Calculated properties

PET-OMAD-S (machine-learned potential) predicts that Ti5Al2C3 in R-3m (+2% uniaxial strain along [11-20]) has a strain-induced change in total energy of 4.090 meV/atom and an applied uniaxial stress (σ > 0 for tension) of 5.066 GPa.
r2SCAN+D3(BJ) predicts that monoclinic Ga2 In2 S3 Te3 in Cm has an atomic volume of 27.0 Å³ per atom.
PET-OMAD-S (machine-learned potential) gives Pd5CuCd4 in P4/mmm (+4.5% uniaxial strain along [110]) a strain-induced change in total energy of 8.327 meV/atom and an applied uniaxial stress (σ > 0 for tension) of 3.320 GPa.
DFT-PBEsol gives Tl2Ni3Se4 in Fmmm (remark: doubtful: it relaxed to a cell whose proportions differ from the given one's by over 8%) a calculated energy band gap of 0.00 eV.
PET-OMAD-S+D3(BJ) (machine-learned potential) gives C10H6Te2 in P-1 (-2.4% biaxial strain in the (001) plane) an atomic volume of 11.2 Å³ per atom. Experiment gives unstrained C10H6Te2 (P-1) a volume of 13.11 Å³/atom (298 K, diffraction).
DFT-r2SCAN gives cubic In7 Pd3 in Im$\bar{3}$m (-1.2% uniaxial strain along [001]) an atomic volume of 21.4 Å³ per atom.
DFT-PBEsol gives trigonal Al1 As2 In5 P4 in P3m1 (remark: doubtful: the gap is so narrow that the bands may be inverted) an electron band mass of 0.04 m₀.
SevenNet-l3i5+D3(BJ) (machine-learned potential) predicts that tetragonal Be1 Fe1 Si1 in I4mm (remark: without LO-TO splitting) has a maximum zone-center phonon frequency (no LO-TO splitting) of 550 1/cm.
HSE06+D3(BJ) gives monoclinic C$_{7}$H$_{12}$Cl$_{6}$N$_{6}$O$_{6}$ in C2 (at 3 GPa) a min. optical phonon freq. at Γ (imag. as negative) of 54.45 1/cm.
PBEsol+DMFT gives orthorhombic Ag1 Co1 Ru1 in Pmm2 a calculated energy band gap of 0.00 eV.
AM05 gives tetragonal Ba1 Co2 O6 Sr1 in P4/mmm (started as P4/mmm) a net spin moment of 0.54 Bohr magnetons per atom.
rSCAN gives trigonal As2 O6 Pb1 in P$\bar{3}$1m a calculated minimum direct band gap of 3.398 eV.
DFT-HSE06 gives tetragonal Hf1 Sb1 Sc1 in P4/nmm a near-Fermi-level density of states (DOS, window half-width ≈ 0.2 eV) of 0.571 states/eV per atom.
DFT-r2SCAN gives ZnHgV2O7 in C2/m (C2 order with 67% unlike pairs) a formation energy per atom of -2.01 eV atom⁻¹.
DFT-HSE06 gives wolframite InTaO$_{4}$ in P2/c a calculated energy band gap of 5.30 eV.
DFT-PBEsol gives orthorhombic Lu1 Si2 Y1 in Amm2 (remark: without LO-TO splitting) a maximum zone-center phonon frequency (no LO-TO splitting) of 361 1/cm.